- Cu1 O8 Rh4 Zn1 (F-43m, cubic), -3.6% biaxial strain in (111), no Poisson relaxation: GGA-PBE DOS within ~0.4 eV of E<sub>F</sub> 0.389 states/eV per atom, energy difference ΔE with respect to the unstrained lattice 38.60 meV per atom
- rock-salt CaSe (Fm-3m): GW (G₀W₀@LDA) theoretical bandgap energy 3.3 eV [measured: band gap = 3.85 eV]
- C1 N3 Nb1 Ta3 (Cm, monoclinic): PET-OMAD-S (machine-learned potential) shear modulus (VRH average) 51.79 GPa, isotropic Young's modulus in the Voigt–Reuss–Hill (VRH) scheme 145.1 GPa, VRH Poisson's ratio 0.401, aggregate compressional wave velocity V<sub>P</sub> 5.362 km s⁻¹, v<sub>t</sub> (polycrystal) 2.180 km s⁻¹, Debye temperature (elastic) 311.4 K
- ScNi3 (Pm-3m), on the lattice of ScPt3: GGA-PBEsol bulk elastic modulus 46 GPa
- Al6 As1 P4 Sb1 (Cm, monoclinic): GFN1-xTB (tight binding) bulk elastic modulus 70 GPa
- ordered LiTa<sub>0.5</sub>Nb<sub>0.5</sub>O<sub>3</sub> (C2, monoclinic), (100) in-plane biaxial strain of +0.5%: GGA-PBEsol average electron effective mass 1.89 m0
- ordered K<sub>0.5</sub>Li<sub>0.5</sub>BiO<sub>3</sub> (R3, rhombohedral): GGA-PBEsol mass per unit volume 6.792 g cm⁻³, average nearest-neighbor distance 2.146 Å, a-axis length 5.735 Å, c-axis lattice parameter 14.42 Å, average distance from the K site to its 6 nearest neighbors 2.694 Å
- TlGaPAs (P2221): r2SCANh (remark: doubtful: it includes the strain energy of another functional's geometry) ΔE relative to the Pmm2 configuration 1.402 meV per atom
- cubic perovskite CsCaF3 (Pm-3m), +3% biaxial strain in the (001) plane: GGA-PBEsol average electron effective mass 0.46 m0
- ordered Hf<sub>0.5</sub>Zr<sub>0.5</sub>O<sub>2</sub> (Pc, monoclinic), (001) in-plane biaxial strain of +1%: GGA-PBEsol (remark: doubtful) average electron effective mass 2.15 m0
- Zr2TiGeO8 (Cm): GGA-PBEsol average electron effective mass 1.63 m0
- Ge3 La1 Rh1 (I4mm, tetragonal): GGA-PBEsol volume per atom 19 Å3/atom